Computed values

crystal & space group & case & experiment & functional & remark & result \\
\hline
LiInTi2O6 & R3 & - & - & SevenNet-0 (machine-learned potential) & - & lowest optical-branch frequency at the BZ center (negative for an imaginary mode) 164.1 cm⁻¹ \\
Cd$_2$SSe & P3m1 & +1.5% [0001] uniaxial strain & - & MACE-MPA-0+D3(BJ) (machine-learned potential) & without LO-TO splitting & top zone-centre optical mode 252 cm⁻¹ \\
vacancy-ordered double perovskite Cs2PtCl6 & Fm-3m & -0.5% uniaxial strain along [111] & unstrained Cs2PtCl6 (Fm-3m): optical gap = 2.16 eV (powder) & HSE06@PBE & - & theoretical E$_{gap}$ 3.40 eV \\
KO & P-62m & - & KO (Cmce): volume = 19.10 Å³/atom (diffraction) & PET-OMat-S (machine-learned potential) & - & volume per atom 18.9 Å³ per atom \\